First-principles data

When Bi12GeO20 (I23) is calculated with rVV10, the effective isotropic shear modulus μ is 32.3 GPa, the isotropic Young's modulus is 82.2 GPa, the polycrystalline Poisson's ratio ν is 0.271, the elastic modulus C11 is 120 GPa, the elastic modulus C12 is 29.4 GPa and the elastic modulus C13 is 29.4 GPa. When it is measured, the shear modulus is 32 GPa, the Young's modulus is 82 GPa, the Poisson's ratio is 0.28, the C11 is 128 GPa (single crystal, 300 K) and the C12 is 30.5 GPa (single crystal, constant electric field).

We ran SCAN on KAg2SbS3 (P-1) and found that its E_f is -0.52 eV/atom.

When chalcopyrite LiGaTe2 is calculated with optB86b-vdW, the atomic volume is 29.9 Å³/atom.

We ran vdW-DF2 on CeSn3 (Pm-3m) and found that its effective isotropic shear modulus μ is 17.2 GPa, its isotropic Young's modulus is 45.1 GPa, its polycrystalline Poisson's ratio ν is 0.314, its elastic modulus C11 is 57.0 GPa, its elastic modulus C12 is 32.1 GPa and its elastic modulus C13 is 32.1 GPa. Experimentally, it has a Young's modulus of 69 GPa (nanoindentation) and a C11 of 81 GPa.

We ran vdW-DF-cx on strontianite (SrCO3) (Pnma) and found that its E_f is -2.40 eV/atom. Experimentally, SrCO3 (Pnma) has a formation enthalpy of -290.4 kcal/mol.

We ran r²SCAN+rVV10 on CsCl-type YMg and found that its unit cell dimension a is 3.804 angstrom. In the lab, YMg (Pm-3m) shows a = 3.789 Å (diffraction).

We ran AM05 on LuNi2B2C (I4/mmm) and found that its P-wave velocity is 5.96 km/s, its shear wave velocity is 3.00 km/s and its ΘD is 454 K. Measurements on it find a Debye temperature of 360 K (calorimetric, specific heat).

When CdSc2S4 thiospinel is calculated with rev-vdW-DF2, the unit cell dimension a is 10.745 angstrom. In experiments on CdSc2S4 (Fd-3m), a = 10.733 Å (spinel).